First-principles data

B3LYP predicts that beryllium chloride (BeCl2) (space group P3121, trigonal) has a calculated electronic band gap of 8.5 eV. HSE06 hybrid DFT predicts that ordered Ta0.5Nb0.5RuSb (space group P-4m2, tetragonal) has a calculated electronic band gap of 1.1 eV. r2SCAN meta-GGA gives GaAlP2 (space group P-4m2) a volume of 20 Å³/atom. DFT (PBEsol) predicts that Mg2Cd (space group Fm-3m, cubic) has an intrinsic resistivity at 300 K of 6 micro-ohm cm. TPSS predicts that ordered Sc0.5Ga0.5N (space group P3m1, trigonal) has a calculated lowest direct band-gap energy E_dir of 2.312 eV. Stillinger-Weber (force field) predicts that cadmium telluride (CdTe) ((001) plane strained biaxially by +1.5%) has a volume of 34 Å³/atom. As measured, unstrained CdTe (F-43m) has a volume of 34.01 Å³/atom (diffraction). PET-MAD-S 1.6 (machine-learned potential) gives NbTiMo2 (space group Fm-3m, cubic) a volume of 16 Å³/atom. DFT (PBEsol) predicts that D022 tantalum trialuminide (space group I4/mmm, tetragonal) ((110) plane strained biaxially by -1.2%) has a N(E) within ~0.2 eV of EF of 0.147 states/eV per atom, a (ρλ)_avg over directions of 53.49 10⁻¹⁶ Ω m², an energy relative to the unstrained structure of 5.042 meV per atom, an average of the two in-plane principal stresses (tension taken as positive) of -4.449 GPa and a ⟨vF⟩ of 3.489 10⁵ m/s. PW91 predicts that HfMoCP (space group P3m1, trigonal) has a N(E) within ~0.2 eV of EF of 0.457 states/eV per atom and a ⟨vF⟩ of 3.115 10⁵ m/s. HSE06@PBE predicts that 2H-silver aluminate (at a pressure of 8 GPa) (remark: doubtful: the step to a band edge, which was taken from another method's bands, may not hold here) has a calculated lowest direct band-gap energy E_dir of 4.011 eV. MEAM (force field) gives fcc titanium ((111) plane strained biaxially by +1.6%) an energy relative to the unstrained structure of 5.676 meV per atom and an average of the two in-plane principal stresses (tension taken as positive) of 3.120 GPa. DFT (PBE) gives Ru (space group Fm-3m) a volume of 14 Å³/atom. When Ru (P63/mmc) is measured, the volume is 13.55 Å³/atom (diffraction). DFT-LDA predicts that Al3BN2P2 (space group P-4m2, tetragonal) has a volume of 13 Å³/atom. SevenNet-l3i5 (machine-learned potential) gives fluorite-type platinum dialuminide (space group Fm-3m, cubic) a volume of 18 Å³/atom. Experiment gives PtAl2 (Fm-3m) a volume of 17.20 Å³/atom (diffraction). DFT (PBEsol) gives ordered Cd0.75Mg0.25S (space group P-4m2, tetragonal) a bulk modulus B of 61 GPa. DFT-LDA gives rock-salt ScP (space group Fm-3m) a ν_VRH of 0.240, a longitudinal sound speed in the polycrystalline material of 7.523 km/s, a transverse sound velocity vt of the polycrystalline aggregate of 4.400 km/s and a Debye temperature from elastic constants of 557.7 K. r2SCAN meta-GGA predicts that CaC2-type lanthanum dicarbide ((001) plane strained biaxially by -1%) has a N(E) within ~0.2 eV of EF of 0.311 states/eV per atom, a ⟨vF⟩ of 7.786 10⁵ m/s, a direction-averaged Drude plasma frequency of 5.944 eV, a ħω_p,ab of 5.508 eV, an intraband plasma frequency ωp (E ∥ c) of 6.731 eV and a (ρλ)_avg over directions of 12.24 10⁻¹⁶ Ω m². PET-OMAD-S (machine-learned potential) gives C15 LaNi2 (space group Fd-3m, cubic) a volume of 16 Å³/atom. Experimentally, LaNi2 (Fd-3m) has a volume of 16.29 Å³/atom (diffraction). HSE06@PBE predicts that zinc-blende ZnSe (space group F-43m) (+0.8% biaxial strain in the (001) plane) has a calculated electronic band gap of 2.3 eV. Experimentally, unstrained ZnSe (zincblende, F-43m) has a band gap of 2.67 eV. DFT (PBEsol) predicts that β-sodium azide has an electron effective mass m* of 1.47 m0. SCAN gives NaPCO (space group R3m, rhombohedral) an electron effective mass m* of 1.38 m0. HSE06@PBE gives Ga2AlP2Sb (space group Cm, monoclinic) a calculated lowest direct band-gap energy E_dir of 1.467 eV. PET-OMAD-S (machine-learned potential) gives TiTaZrAl5 (space group P4/mmm, tetragonal) (remark: without LO-TO splitting) a maximum zone-center phonon frequency (no LO-TO splitting) of 314 1/cm. PET-OMAD-S (machine-learned potential) predicts that K4ZnP2 (space group R-3m, rhombohedral) has an elastic stiffness constant C44 of 4.84 GPa, a ν_VRH of 0.298, a longitudinal sound speed in the polycrystalline material of 3.759 km/s, a transverse sound velocity vt of the polycrystalline aggregate of 2.018 km/s and a Debye temperature from elastic constants of 208.8 K. CHGNet 0.3.0 (machine-learned potential) predicts that Nb3Ir (space group Pm-3n, cubic) has a volume of 17 Å³/atom. In experiments on it, the volume is 16.89 Å³/atom (diffraction). GW (G0W0 from LDA) gives boron arsenide (BAs) (space group F-43m, cubic) (at the lattice parameters of BP) a calculated electronic band gap of 1.7 eV. As measured, unstrained BAs (zincblende, F-43m) has a band gap of 1.82 eV. r2SCAN meta-GGA predicts that vacancy-ordered double perovskite rubidium hexabromopalladate (space group Fm-3m, cubic) has a calculated lowest direct band-gap energy E_dir of 0.715 eV. DFT (PBEsol) gives antifluorite Li2Te (space group Fm-3m) (+2.4% uniaxial strain along [111], other dimensions held) a calculated electronic band gap of 2.3 eV. WC predicts that ordered ZnS0.5Te0.5 (space group P3m1, trigonal) (remark: doubtful: the gap is so narrow that the bands may be inverted) has a direction-averaged hole mass mh (harmonic mean) of 0.209 m0. DFT (PBEsol) gives LiF (space group Fm-3m) (at 15 GPa) a G_VRH of 82.30 GPa, a Hill Young's modulus EH of 204.9 GPa, an elastic stiffness constant C11 of 259.6 GPa, an elastic stiffness constant C12 of 71.03 GPa and an elastic stiffness constant C44 of 75.16 GPa. Experimentally, LiF (Fm-3m) at ambient pressure has a shear modulus of 48.8 GPa and a C12 of 42 GPa (single crystal, 300 K). Experimentally, LiF (NaCl structure, Fm-3m) at ambient pressure has a Young's modulus of 118.64 GPa (polycrystal, 298 K, Voigt-Reuss-Hill average of single-crystal constants, from single-crystal elastic constants). Experimentally, LiF (cubic, Fm-3m) at ambient pressure has a C11 of 112 GPa (single crystal, 298 K) and a C44 of 63.5 GPa (single crystal, 298 K). DFT (PBEsol) predicts that sodium indate (NaInO2) (space group R-3m, rhombohedral) (+1% strain along [0001], no Poisson relaxation) has an energy relative to the unstrained structure of 0.431 meV per atom and a uniaxial tensile stress (negative in compression) of 1.437 GPa. DFT (PBEsol) gives Ta2NbN3 (space group P-6m2, hexagonal) a volume of 11 Å³/atom.